Calculated properties

We ran DFT (PBEsol) on TiSiC2 (#25) and found that its average DOS within approximately ±0.2 eV of the Fermi level is 0.388 states/eV per atom and its mean Fermi velocity ⟨vF⟩ is 4.831 10⁵ m/s. When VCu3 (P63/mmc) is calculated with PET-OMat-S (machine-learned potential) (remark: not the ground state; without LO-TO splitting), the highest Γ-point phonon frequency is 252 1/cm. We ran r²SCAN+rVV10 on C42H24N16Te2 (#2) (remark: doubtful: the cell isn't fully relaxed) and found that its calculated energy gap is 0.03 eV. When LaBaPSe (#160) is calculated with MACE-MPA-0+D3(BJ) (machine-learned potential), the lowest optical phonon frequency at Γ (imaginary shown as negative) is 80.65 1/cm. We ran MS2 on Al5CuIrNb (#156) and found that its average DOS within approximately ±0.2 eV of the Fermi level is 0.460 states/eV per atom. When CuCsC2 (#123) is calculated with r²SCAN+D3(BJ), the calculated lowest direct band-gap energy E_dir is 1.801 eV. When NbSiSe (P4/nmm) is calculated with HSE06+D3(BJ), the calculated energy gap is 0.00 eV. We ran SevenNet-l3i5 (machine-learned potential) on VNbSSe3 (#156) (remark: doubtful: it includes the strain energy of another functional's geometry) and found that its formation energy per atom is -0.76 eV atom⁻¹. We ran r²SCAN+rVV10 on C6H16I2N2Pd (C2/c) (at 1 GPa) and found that its cell volume per atom is 10.0 A^3/atom. When C6H16I2N2Pd (C2/c) at ambient pressure is measured, the volume is 10.84 Å³/atom (100 K, diffraction). We ran DFT (PBEsol) on Pt2Ag7 (#139) and found that its cell volume per atom is 16.1 A^3/atom. When Pd2SmLiP2 (#164) is calculated with DFT (PBEsol), the calculated energy gap is 0.00 eV. We ran DFT (r2SCAN) on In5C3As (P63mc) and found that its R(589 nm) is 38.25 %, its real part of the complex refractive index at 589 nm is 3.787, its extinction coefficient k at 589 nm is 1.272, its real part of the complex refractive index at 193 nm is 1.516 and its extinction coefficient k at 193 nm is 2.174.